DFT results

Task: estimate the PBEsol+DMFT result for ZnRu2Y3 (#123).
Answer: largest lasting moment of a d shell in the paramagnet 0.076 μB, largest instantaneous moment of a d shell 1.452 μB and mass enhancement of the quasiparticles 1.066

Q: What does DFT-PBEsol give for Ti2C (#141)?
A: The volume is 13.0 Å³ per atom.

Q: What does DFT (r2SCAN) give for RuScHf (#47) (SL with (m, n) = (1, 1))?
A: The formation energy is -0.48 eV per atom.

Task: estimate the DFT (r2SCAN) result for SnAu3 (#44).
Answer: density 15.08 g/cm³, mean distance to the nearest neighbour 2.790 Å, lattice constant a 3.571 Å, lattice constant b 9.115 Å, lattice constant c 4.801 Å and mean distance from Au to its 12 nearest neighbours 3.058 Å

Q: What does PET-OMAD-S+D3(BJ) (machine-learned potential) give for LuHBr2 (#194)?
A: The elastic constant C44 is 7.71 GPa and the Poisson's ratio (Hill average) is 0.249.

Q: What does MACE-MPA-0 (machine-learned potential) give for PdCuIn2Bi (P3m1)?
A: The formation energy is -0.12 eV per atom.

Task: estimate the DFT (r2SCAN) result for IrCaO3 (#63).
Answer: formation energy -1.90 eV per atom

Q: What does hybrid DFT (HSE06) give for CdAgCuAuSc4 (#166) (SL with (m, n) = (2, 2))?
A: The theoretical band gap is 0.00 eV.

Task: estimate the DFT (r2SCAN) result for MgSnPAs (Cc).
Answer: mean electron effective mass 0.13 electron masses

Task: estimate the PET-OMat-S (machine-learned potential) result for Ni6PtPd (#187) (SL with (m, n) = (1, 1)).
Answer: formation energy -0.01 eV per atom

Task: estimate the rSCAN result for ReSSe (#216) (remark: doubtful: it includes the strain energy of another functional's geometry).
Answer: formation energy -0.57 eV per atom

Task: estimate the DFT (LDA) result for K2CAs2 (#12) (remark: doubtful: it includes the strain energy of another functional's geometry).
Answer: formation energy 0.11 eV per atom

Task: estimate the DFT-PBEsol result for MgP2 (#98).
Answer: mean electron effective mass 0.19 electron masses

Q: What does DFT-PBEsol give for CuPd2La2 (#65)?
A: The density of states within about 0.4 eV of the Fermi level is 0.701 states/eV per atom.

Task: estimate the DFT (LDA) result for Ga2Hf4BC (#160) (SL with (m, n) = (1, 1)) (remark: doubtful: it includes the strain energy of another functional's geometry).
Answer: formation energy -0.58 eV per atom

Task: estimate the optPBE-vdW result for ordered Ba0.5Sr0.5AuAs (#187) (SL with (m, n) = (2, 2)).
Answer: formation energy -0.98 eV per atom

Q: What does r²SCAN+SOC give for MnS2 (#164)?
A: The largest spin moment on one atom is 3.162 μB and the largest orbital moment on one atom, in size is 0.001 μB.
When MnS2 (pyrite, Pa-3) is measured, the ordered moment is 5 μB (for Mn).

Q: What does DFT (r2SCAN) give for CaSeO4 (#88)?
A: The mean electron effective mass is 0.55 electron masses.

Task: estimate the PET-OMat-S (machine-learned potential) result for NiCuRh4W2 (#129) (SL with (m, n) = (2, 2)).
Answer: bulk modulus 260 GPa

Q: What does DFT-PBEsol give for GaAlCr5Mo (#25) (SL with (m, n) = (1, 1))?
A: The formation energy is -0.07 eV per atom.

Task: estimate the r²SCAN+D4 result for ordered Ba0.5Sr0.5CuSi2 (#38) (SL with (m, n) = (1, 1)).
Answer: density of states within about 0.4 eV of the Fermi level 0.359 states/eV per atom

Task: estimate the DFT-PBEsol result for Co2Fe3Mn3 (#11) (SL with (m, n) = (2, 2)).
Answer: density 9.374 g/cm³, mean distance to the nearest neighbour 2.380 Å, lattice constant a 4.222 Å, lattice constant b 4.881 Å, lattice constant c 7.739 Å and β of the conventional cell 90.03 °

Q: What does rev-vdW-DF2 give for 1T-NbSe2 (P-3m1)?
A: The volume is 21.5 Å³ per atom.
Measurements on NbSe2 (P-6m2) find a volume of 22.24 Å³/atom (diffraction).

Task: estimate the DFT (r2SCAN) result for AgCuCo4 (#123) (SL with (m, n) = (1, 1)) (remark: doubtful: it includes the strain energy of another functional's geometry).
Answer: formation energy 0.22 eV per atom

Q: What does DFT (LDA) give for rock-salt ZnTe?
A: The formation energy is -0.15 eV per atom.
Experiment gives ZnTe (zincblende, F-43m) a formation enthalpy of -120.5 kJ/mol (298 K).

Task: estimate the DFT (LDA) result for Mo2NbZrSi2 (#31) (remark: doubtful: it includes the strain energy of another functional's geometry).
Answer: formation energy -0.64 eV per atom

Task: estimate the DFT-PBEsol result for BaSrSn2N4 (P2221) (2 + 2 superlattice).
Answer: volume 17.5 Å³ per atom

Q: What does DFT (r2SCAN) give for Ag3Au3Sn2 (Pmm2) (1 + 1 superlattice)?
A: The mean distance from Au to its 12 nearest neighbours is 3.008 Å.

Q: What does DFT (LDA) give for CuNi2 (#164)?
A: The density of states within about 0.4 eV of the Fermi level is 1.373 states/eV per atom, the spin polarisation near the Fermi level is -37.04 % and the largest spin moment on one atom is 0.421 μB.

Q: What does hybrid DFT (HSE06) give for Sr2Sb2O4BrCl (P-1) (2 + 2 superlattice)?
A: The hole mass (harmonic mean over directions) is 1.154 m_e.

Q: What does PET-OMat-S (machine-learned potential) give for NbS (#187)?
A: The formation energy is -0.89 eV per atom.

Task: estimate the optB88-vdW result for SnNi3 (#59) (remark: doubtful: it includes the strain energy of another functional's geometry).
Answer: formation energy -0.07 eV per atom
Experiment gives SnNi3 (LT, P63/mmc) a formation enthalpy of -0.243 eV/atom (298 K).